intermetallic ScTiNi4 (space group No. 216); r2SCAN+rVV10; average DOS within approximately ±0.2 eV of the Fermi level 0.839 states/eV per atom
Pb6S2Se3 (space group No. 12); HSE06; mixing enthalpy with respect to C2/m Pb6S5 and C2/m Pb6Se5 7.344 meV per atom
Nb3Sc2Zn (space group P4/mmm); vdW-DF3-opt2; average DOS within approximately ±0.2 eV of the Fermi level 1.058 states/eV per atom
intermetallic WRh7 (space group No. 225); GFN1-xTB (tight binding); vL (polycrystal) 5.203 km/s; transverse sound velocity vt of the polycrystalline aggregate 2.817 km/s; elastic-constant Debye temperature TD 384.6 K
intermetallic RhSn2 (space group No. 140), +1% biaxial strain in the (110) plane; PBEsol; average DOS within approximately ±0.2 eV of the Fermi level 0.410 states/eV per atom; energy relative to the unstrained structure 2.534 meV per atom; avg. in-plane stress (+ = tension) 2.066 GPa
potassium mercury antimonide (KHgSb) (space group No. 194); PBEsol; mean atomic volume 33.9 Å³ per atom
intermetallic Ca4Zn (space group No. 139), on the lattice of Sr4Zn; PET-OMAD-S (machine-learned potential); lowest optical-branch frequency at the BZ center (negative for an imaginary mode) 47.13 cm⁻¹
intermetallic Zr2FeIn (space group No. 123); r2SCAN (remark: doubtful: it relaxed to a cell whose proportions differ from the given one's by over 8%); lowest optical-branch frequency at the BZ center (negative for an imaginary mode) 100.7 cm⁻¹
ordered LaZnGe0.5Sn0.5 (space group No. 187); PBEsol; heat of formation -0.66 eV per atom
B2SSbZr4 (space group No. 187); HSE06; heat of formation -1.09 eV per atom
intermetallic Fe3RuCu2Al6 (space group No. 107); r2SCAN; net spin moment 0.40 μB/atom
CaFH2Rb (space group No. 123); N12 (remark: without LO-TO splitting); highest Γ-point phonon frequency 1097 cm⁻¹
scandium titanium gallium carbide (Sc2TiGaC) (space group No. 123); BEEF-vdW; mean atomic volume 16.7 Å³ per atom
Ir2CuZn4 (space group Cmmm); PBEsol; computed E_gap 0.00 eV
ordered Na0.5Li1.5SrSe2 (space group No. 8); PBEsol; vL (polycrystal) 4.276 km/s; transverse sound velocity vt of the polycrystalline aggregate 2.487 km/s; elastic-constant Debye temperature TD 285.5 K
intermetallic SrScPt2Ga4 (space group No. 38); PBEsol (remark: without LO-TO splitting); highest Γ-point phonon frequency 232 cm⁻¹
intermetallic Zr2AgAl (space group No. 65); r2SCAN+rVV10; computed E_gap 0.00 eV
ordered Ge0.5Si0.5 (space group No. 45); SG4; computed E_gap 0.00 eV; vs measured: Ge0.5Si0.5 (alloy, amorphous): optical gap 1.43 eV (film, hydrogenated a-Si,Ge:H, about 50 at.% Ge, magnetron sputtered, Tauc plot)
Al3AsPSb (space group No. 21); r2SCAN+rVV10 (remark: doubtful: it includes the strain energy of another functional's geometry); heat of formation -0.47 eV per atom
ordered Zn0.4Cd0.6S0.4Te0.6 (space group No. 44); HSE06; mean atomic volume 28.6 Å³ per atom
intermetallic BaZn2AgGa (space group No. 107); r2SCAN; average DOS within approximately ±0.4 eV of the Fermi level 0.478 states/eV per atom; max. Γ phonon freq. (computed cell) 183.3 cm⁻¹; mixing enthalpy with respect to I4mm BaZn3Ga and I4mm BaAg3Ga -4.557 meV per atom
Ca2BeN2 (space group I4/mmm); LAK; computed E_gap 1.60 eV
BaLaNO (space group No. 160), +1.5% biaxial strain in the (10-10) plane, other dimensions held; r2SCAN; computed E_gap 1.35 eV
ordered AgInSe0.5S1.5 (space group No. 5); HSE06; a-axis length 12.92 Å; unit cell dimension b 5.944 Å; unit-cell parameter c 6.008 Å; crystal density 5.027 g cm⁻³; ⟨dNN⟩ 2.516 Å; conventional unit cell angle β 117.3 deg
D022 Ni3V, -0.8% uniaxial strain along [001]; HSE06; mean atomic volume 10.7 Å³ per atom; vs measured: unstrained Ni3V (I4/mmm): volume 11.14 Å³/atom (diffraction)
intermetallic Ba2Zn3 (space group No. 166); BEEF-vdW; average DOS within approximately ±0.2 eV of the Fermi level 1.160 states/eV per atom
intermetallic Ti4Cr (space group No. 87); HSE12s (remark: without LO-TO splitting); highest Γ-point phonon frequency 312 cm⁻¹
Al2GeSe (space group I-42d), +1% biaxial strain in the (001) plane; PBEsol; mean atomic volume 23.9 Å³ per atom
chalcopyrite AgAlS2 (space group I-42d); r2SCAN; crystal density 3.903 g cm⁻³; ⟨dNN⟩ 2.333 Å; a-axis length 5.723 Å; unit-cell parameter c 10.34 Å; mean bond length between the Al site and its 4 nearest neighbours 2.256 Å; vs measured: density 3.94 g/cm³ (chalcopyrite), a = 5.707, c = 10.28 Å (chalcopyrite, 298 K)
titanium vanadium nitride (TiVN) (space group No. 129); r2SCAN; mean atomic volume 11.0 Å³ per atom
Br2ClHK4 (space group No. 10); LDA (remark: doubtful: it includes the strain energy of another functional's geometry); heat of formation -1.56 eV per atom
lead mercury tin selenide (Pb2HgSnSe4) (space group No. 10); PBEsol; mean atomic volume 26.4 Å³ per atom